Calculated properties

crystal, space group, case, method, remark, result, lab value
orthorhombic Nb2VAlN2, #44, -, PBEsol, -, bulk modulus 209 GPa, -
cubic KNa2Sb, #225, -, PBEsol, -, lattice constant a 7.686 Å; density 3.026 g/cm³; mean distance to the nearest neighbour 3.328 Å, a = 7.727 Å (X-ray diffraction)
orthorhombic NbTaGe, #69, -, HSE06, -, density of states within about 0.4 eV of the Fermi level 0.418 states/eV per atom, -
chalcopyrite-type CuPN2, -, -, PBEsol, -, density 5.370 g/cm³; mean distance to the nearest neighbour 1.758 Å; lattice constant a 4.417 Å; lattice constant c 7.769 Å; mean distance from the Cu site to its 4 nearest neighbours 2.063 Å, "a = 4.503, c = 7.616 Å (powder X-ray diffraction)"
monoclinic I2BrF, #12, -, LDA, doubtful: it includes the strain energy of another functional's geometry, energy of mixing from IBr and IF in the Cmcm structure -12.15 meV/atom, -
tetragonal YTiIr2, #123, -, HSE12s, -, calculated band gap 0.00 eV, -
epsilon-Bi2O3, -, +1.5% biaxial strain parallel to (100), r2SCAN+D3(BJ), -, calculated band gap 2.77 eV, Bi2O3 (phase not stated): band gap 2.8 eV (n-type electrode)
monoclinic Cd2Sn2P3Sb, #5, -, HSE06, -, hole mass (harmonic mean over directions) 0.138 m_e, -